DFT results

formula & space group & case & functional & remark & result & experimental value \\
\hline
orthorhombic NaGe$_{3}$P$_{3}$ & No. 26 & neutral vacant Ge site (Va$_\text{Ge}$) (next to 1 Ge and 3 P), 28 atoms/cell & HSE06@PBE & doubtful: the cell, or its vacuum, may be too small for this result & calculated widest band gap in the vicinity of the Fermi level 1.450 eV; calculated gap between the highest occupied and lowest unoccupied levels 1.450 eV & undoped NaGe3P3 (Pmc21): optical gap 2.06 eV (at an unstated temperature, by diffuse reflectance) \\
monoclinic ordered Ga$_{0.2}$Al$_{0.8}$N & No. 12 & - & PBE & - & electron band mass 0.40 mₑ & - \\
triclinic Ni$_{4}$Bi$_{3}$AsP$_{4}$ & No. 1 & - & PBEsol & - & mean separation ⟨d⟩ between bismuth and its 4 closest neighbors 2.656 Å & - \\
Hf$_{2}$Au intermetallic & - & (110) film, thickness ~9 Å, Zn replacing the outermost Au atoms & r2SCAN & - & WF 4.14 eV & - \\
In3GaP4 & P1 & neutral In vacancy (site 2 of 3), 32-atom cell & r²SCAN+D4 & doubtful: the moment doesn't fit the electron count, so bands are partly filled on this k-mesh & total magnetic moment per cell 1.318 μB; largest atomic spin magnetic moment 0.227 μB & - \\
trigonal YSc$_{2}$In$_{3}$N$_{6}$ (yttrium scandium indium nitride) & No. 156 & - & PBEsol & - & calculated widest band gap in the vicinity of the Fermi level 1.115 eV; calculated gap between the highest occupied and lowest unoccupied levels 1.115 eV & - \\
Ta2WSi6 & C222 & (001) surface, 6.5 Å film & PBEsol & - & γ$_{surf}$ 2.50 J/m^2 & - \\
orthorhombic BaCoMnGe$_{2}$ (barium cobalt manganese germanide) & No. 43 & - & PBE & doubtful & ΔE$_{f}$ -0.27 eV per atom & - \\
rhombohedral Au$_{2}$InSnBi$_{2}$ intermetallic & No. 160 & (11$\bar{2}$0) surface plane, slab thickness = 9.4 Å & r2SCAN & doubtful: it includes the strain energy of another functional's geometry & γ$_{surf}$ 0.45 J/m^2 & - \\
beta-tin-type indium antimonide & - & - & PBEsol & doubtful & mean density of states in a window of roughly ±0.4 eV centred on E$_{F}$ 0.454 states/eV per atom & - \\
cubic gold (Au) & No. 225 & - & r2SCAN & - & unit-cell edge length a 4.127 Å; ρ$_{calc}$ 18.61 g cm⁻³; mean nearest-neighbor separation 2.918 Å; shortest nearest-neighbor distance 2.918 Å & a = 4.08 Å (fcc), density 19.32 g/cm³ (fcc, 273 K) \\
monoclinic Ta$_{6}$C$_{5}$Si & No. 12 & (1 0 0) surface plane, slab thickness = 14.6 Å & PET-OMAD-S (machine-learned potential) & - & γ$_{surf}$ 3.53 J/m^2 & - \\
tetragonal Sr$_{2}$ZrTiO$_{6}$ (strontium zirconium titanium oxide) & No. 87 & Ba replacing Sr (Ba$_\text{Sr}$), 1 in every 6 substituted & AM05 & - & calculated widest band gap in the vicinity of the Fermi level 2.517 eV; calculated gap between the highest occupied and lowest unoccupied levels 2.517 eV & - \\
Cu2Sb-type manganese aluminum germanide & - & (1 0 0) surface plane, slab thickness = 9.6 Å & PBE & - & WF 4.54 eV & - \\
tetragonal lead tetrafluoride (PbF$_{4}$) & No. 139 & sheet, 1-layer & r²SCAN+D3(BJ) & - & mean nearest-neighbor separation 2.036 Å; geometric thickness (center to center of the outermost atoms) 3.905 Å; unit-cell edge length a 4.321 Å & - \\
lonsdaleite (carbon) & No. 194 & N substitutional (N$_\text{C}$), 1 in every 48 substituted & PBEsol & - & energy of substitution 4.24 eV & - \\
trigonal ordered Ge$_{0.2}$Si$_{0.8}$C & No. 156 & neutral vacant C site (Va$_\text{C}$) (site 1 of 5), 40 atoms/cell & PBEsol & - & average outward relaxation of the first-neighbor shell around the defect 0.039 Å; displacement d$_{max}$ of the most displaced host atom 0.086 Å & - \\
rhombohedral PbCdSSe & No. 160 & - & PBE & - & lowest zone-centre optic mode frequency (negative when imaginary) 28.73 cm-1 & - \\
Cd3ZnTe4 & P-43m & neutral Cd-on-Zn antisite, 32-atom cell & r2SCAN & - & average outward relaxation of the first-neighbor shell around the defect 0.156 Å; displacement d$_{max}$ of the most displaced host atom 0.156 Å & - \\
tetragonal ordered Al$_{0.625}$Ga$_{0.375}$N & No. 81 & - & MACE-MPA-0 (machine-learned potential) & - & volume 11.0 Å3/atom & - \\
monoclinic SnSi$_{3}$C$_{2}$Ge$_{2}$ & No. 6 & - & r²SCAN+rVV10 & - & mean density of states in a window of roughly ±0.4 eV centred on E$_{F}$ 0.177 states/eV per atom & - \\
MoSiC2 & R3m & (11-20) surface, 7.8 Å film & PBEsol & doubtful: it includes the strain energy of another functional's geometry & γ$_{surf}$ 2.17 J/m^2 & - \\
tetragonal PbRuO$_{3}$ (lead ruthenium oxide) & No. 140 & - & PBE & - & net magnetic moment μ 0.27 μ_B/atom & - \\
cubic Si$_{4}$Ge$_{3}$C & No. 215 & - & PBEsol & doubtful: it includes the strain energy of another functional's geometry & alloy formation enthalpy from the F$\bar{4}$3m parent compounds SiGe and SiC 258.9 meV atom⁻¹ & - \\
monoclinic TiSnS$_{2}$Se$_{2}$ & No. 10 & - & PBE+D3(BJ) & - & volume 21.9 Å3/atom & - \\
Hf2ZrSe6 & C2/m & sheet, 1 layer & PET-MAD-S 1.6+D3(BJ) (machine-learned potential) & - & cleavage energy 0.34 J/m^2 & - \\
trigonal ordered In$_{0.5}$Ga$_{0.5}$Sb & No. 156 & (11$\bar{2}$0) surface plane, slab thickness = 11.1 Å & r2SCAN & doubtful: it includes the strain energy of another functional's geometry & γ$_{surf}$ 0.39 J/m^2 & - \\
TaW intermetallic & - & (100) film, thickness ~10 Å, Ti replacing the outermost Ta atoms & LDA & - & WF 4.00 eV & - \\
monoclinic WSSe & No. 8 & sheet, 3-layer-thick film & HSE06@PBE & doubtful & E$_{vac}$ − E$_{VBM}$ 5.16 eV & - \\
MgZnI4 & P2/m & - & LDA & - & volume 30.0 Å3/atom & - \\
SnGeO4 & Cmmm & (010) surface, 9.8 Å film & HSE06@PBE & - & calculated electronic band gap 2.44 eV & - \\
CsICl2 & R-3m & S substituting for I, 1 in 8 & PET-OMat-S+D3(BJ) (machine-learned potential) & - & energy of substitution 1.89 eV & - \\